Simulation summary

body-centered cubic selenium(VI) fluoride | DFT (LDA) | calculated band gap: 4.37 eV
Li3Lu2ScPt3Si3 [#44] | r2SCAN+SOC (remark: doubtful) | me*: 0.50 m_e
lanthanum scandium aluminum nitride (LaSc2AlN4) [#160] | DFT-PBEsol | C33: 409.6 GPa | C44: 103.0 GPa | Poisson's ratio νH in the Hill approximation: 0.276 | polycrystalline longitudinal elastic wave velocity vl: 7.571 km s⁻¹ | polycrystalline transverse sound velocity: 4.214 km s⁻¹ | Debye temperature ΘD from the average sound velocity: 612.0 K
sodium yttrium bismuth selenide (Na2YBiSe4) [#10] | DFT-HSE06 | mean bond length at the Se site for 6-fold coordination: 2.978 Å
lanthanum rhodium copper carbide (La2RhCuC) [#123] | PET-MAD-S 1.6 (machine-learned potential) | formation energy: -0.36 eV/atom
B3 beryllium telluride, -1% uniaxial strain along [001] | DD-RSH-CAM | calculated Eg (direct): 4.583 eV; vs expt.: unstrained BeTe (zinc blende, F-43m): smallest direct gap = 4.1 eV (300 K, optical reflection)
CuAgZnSnS4 [I-4] | PET-OMAD-S (machine-learned potential) (remark: without LO-TO splitting) | highest optical phonon frequency at Γ: 326 cm^-1
2H-tungsten(IV) selenide [#194], +3.6% shear strain between [11-20] and [0001] | GFN1-xTB (tight binding) | E_strain: 1.238 meV atom⁻¹ | shearing stress: 0.550 GPa
intermetallic TaWAu8 [#65] | DFT-r2SCAN | near-Fermi-level density of states (DOS, window half-width ≈ 0.2 eV): 0.405 states/eV per atom
Cs2Na2STe [#99] | DFT-PBEsol | εs: 9.8
CsRb3H4Se4 [#1], -1% uniaxial strain along [100] | DFT-HSE06 | calculated Eg (direct): 3.637 eV
lithium hexafluorotantalate [#225] | MS2 | calculated Eg (direct): 6.551 eV
Al4PAs3 [R3m], at 6 GPa | GFN1-xTB (tight binding) | volume: 20.0 Å³/atom
In4TeN3 [Pm-3m] | MS-B86bl | near-Fermi-level density of states (DOS, window half-width ≈ 0.4 eV): 0.138 states/eV per atom
magnesium zinc oxide (Mg3ZnO4) [#156], +1% uniaxial strain along [0001] | DFT-r2SCAN | lattice parameter along the a axis: 3.231 Å | c: 10.51 Å | density: 3.534 g/cm³ | mean distance to the closest neighbouring atom: 1.973 Å | shortest O–neighbor distance in the first coordination shell: 1.963 Å | maximum distance from O to its first-shell neighbors: 1.989 Å
Ga6Sb3SeS2 [#12] | HISS | calculated band gap: 0.00 eV
scandium nickel silicide (ScNi2Si2) [#139] | optPBE-vdW (remark: without LO-TO splitting) | highest optical phonon frequency at Γ: 454 cm^-1
Cd3STe2 [#44] | DFT-r2SCAN | density: 5.465 g/cm³ | mean distance to the closest neighbouring atom: 2.648 Å | lattice parameter along the a axis: 4.480 Å | unit-cell edge length b: 13.46 Å | c: 6.294 Å | avg. NN distance at the Cd site (4 neighbors): 2.744 Å
hafnium oxide (Hf4O) [#221] | MACE-MPA-0 (machine-learned potential) | K0: 142 GPa
Zr2Ti2GeSi [P4mm] | PBEsol+DMFT | max. long-lived d moment (PM state): 0.308 μB | largest instantaneous d-shell magnetic moment: 1.658 μB | quasi-particle mass in units of the bare band mass: 1.252
monoclinic VBiO4 [#15] | evGW@r2SCAN | calculated Eg (direct): 4.289 eV
orthorhombic SiS2 [Ibam], -0.5% uniaxial strain along [100] | PET-OMat-S+D3(BJ) (machine-learned potential) | volume: 23.7 Å³/atom; vs expt.: unstrained SiS2 (Ibam): volume = 24.65 Å³/atom (diffraction)
Sb3Ga2N4As [#160] | PBEsol+D3(BJ) | near-Fermi-level density of states (DOS, window half-width ≈ 0.2 eV): 0.271 states/eV per atom
InAl3Sb3As [#156] | DFT (LDA) | C44: 23.61 GPa | Poisson's ratio νH in the Hill approximation: 0.283 | empirical Vickers hardness estimate: 4.277 GPa | polycrystalline longitudinal elastic wave velocity vl: 4.466 km s⁻¹ | polycrystalline transverse sound velocity: 2.455 km s⁻¹ | Debye temperature ΘD from the average sound velocity: 268.0 K
intermetallic ZrHf2W [#123] | PET-OMat-S (machine-learned potential) | lowest optical-branch frequency at the BZ center (negative for an imaginary mode): 78.19 cm^-1
magnesium copper antimonide (Mg2Cu3Sb) [#166] | DFT-PBEsol | C33: 115.8 GPa | C44: 37.67 GPa | Poisson's ratio νH in the Hill approximation: 0.318 | polycrystalline longitudinal elastic wave velocity vl: 4.687 km s⁻¹ | polycrystalline transverse sound velocity: 2.420 km s⁻¹ | Debye temperature ΘD from the average sound velocity: 319.2 K
Ge7Si [#160] | DFT-PBEsol | formation energy: 0.01 eV/atom
WZrS2Se2 [#156] | r2SCAN+rVV10 | lattice parameter along the a axis: 3.422 Å | c: 12.72 Å | density: 6.398 g/cm³ | mean distance to the closest neighbouring atom: 2.533 Å | shortest Se–neighbor distance in the first coordination shell: 2.567 Å | maximum distance from Se to its first-shell neighbors: 2.659 Å
Ga6N5As [P31m] | DFT-PBEsol (remark: without LO-TO splitting) | highest optical phonon frequency at Γ: 641 cm^-1
intermetallic Sr3CaHg8 [#8] | DFT-HSE06 (remark: doubtful: the reference from which the result counts may be unsound) | enthalpy of mixing ΔH_mix from the Imma end members CaHg2 and SrHg2: 6.694 meV atom⁻¹
intermetallic AlLa [#221] | r2SCAN-L | volume: 27.3 Å³/atom
cadmium selenogallate [#111] | HISS | lowest optical-branch frequency at the BZ center (negative for an imaginary mode): 64.16 cm^-1